* MnCl₂ (manganese(II) chloride) in C2/m: PBE0 largest atomic spin magnetic moment 4.565 Bohr magnetons
* FeB₂O₄ in C2/c: r2SCAN largest atomic spin magnetic moment 3.690 Bohr magnetons
* Sr₂HfMnO₆ in P4/mmm, -1% [001] uniaxial strain: PBE (remark: not the ground state) largest atomic spin magnetic moment 2.729 Bohr magnetons, strain energy 1.251 meV/atom, σ (uniaxial, tension positive) -3.064 GPa
* rutile manganese dioxide: r2SCAN largest atomic spin magnetic moment 2.680 Bohr magnetons; vs experimental value: ordered moment = 2.34 μB (rutile, for Mn, neutron scattering)
* LiCrAsO₄ in Pnma: r2SCAN largest atomic spin magnetic moment 3.690 Bohr magnetons
* HgNi₃OF₆ in Cmc2₁: r2SCAN largest atomic spin magnetic moment 1.750 Bohr magnetons
* TaVO₄ in P-42₁m: LAK largest atomic spin magnetic moment 1.802 Bohr magnetons
* MgGdPb in Pnma: PBE+U largest atomic spin magnetic moment 7.070 Bohr magnetons